As measured, KGdW2O8 (C2/c) has a thermal conductivity of 3.3 W/(m K) (298 K, undoped) and a thermal conductivity of 3.3 W/(m K) (295 K). r²SCAN predicts that KGdW2O8 [C2/c] (at 300 K) has a lattice thermal conductivity (a) of 2.2 W/(m K), a lattice thermal conductivity (b) of 2.0 W/(m K) and a lattice thermal conductivity (c) of 2.9 W/(m K).